Experimentally, UAsS (P4/nmm) has a volume of 20.41 Å³/atom (diffraction). DFT (r2SCAN) gives UAsS (P4/nmm) a volume per atom of 21.3 Å3/atom.
SevenNet-0 (machine-learned potential) gives an I atom occupying a Te lattice site (site 3 of 3) in CdZn3SeTe3 (R3m) (1 in 12) a substitutional energy of -0.19 eV.
hybrid DFT (HSE06) predicts that the (001) face of filled β-Mn-type Mo3Pd2N (8.5 Å film) has a density of states within about 0.2 eV of the Fermi energy of 0.528 states/eV per atom.
DFT (r2SCAN) gives a Lu atom occupying an Yb lattice site (3-fold site) in Yb5Cu2Cd (Fmmm) (1 in 20) a density of states within about 0.4 eV of the Fermi energy of 0.592 states/eV per atom.
r2SCAN+D3(BJ) gives Bi2Sb2STe5 (Cm) a lattice parameter a of 20.80 Å, a unit-cell parameter b of 4.266 Å, a c lattice constant of 7.395 Å, a theoretical density of 6.789 g cm⁻³, an average nearest-neighbor distance of 2.947 Å and a conventional unit cell angle β of 96.99 °.
WC gives the (101) face of Zr4NiAg (P4/mcc) (6.2 Å film) (remark: doubtful: it includes the strain energy of another functional's geometry) a γ_surf of 1.89 J m⁻².
r2SCAN+D3(BJ) predicts that La substituting for Nb in KNbO3 (Pm) (1 in 6) has a substitutional energy of 4.42 eV.
DFT (r2SCAN) gives the (0001) surface of Co (P6/mmm) (6.4 Å film) a net magnetic moment μ of 1.90 μB per atom.
SevenNet-0 (machine-learned potential) gives Sn2SbTe3Se (C2) a volume per atom of 34.4 Å3/atom.
HISS gives CeGaO3 (Pnma) a net magnetic moment μ of 0.20 μB per atom.
PET-MAD-S 1.6 (machine-learned potential) gives neutral antisite Y on the Zn sublattice (14-fold site) in MgY3Zn4 (R-3m) (32-atom cell, from the pure elements) a formation energy E_f of 1.80 eV.
DFT (r2SCAN) gives Pb substituting for Al (4-fold site) in θ-Al2O3 (C2/m) (1 in 16) a net spin magnetisation per cell of 1 μB and a largest on-site spin moment of 0.185 μB.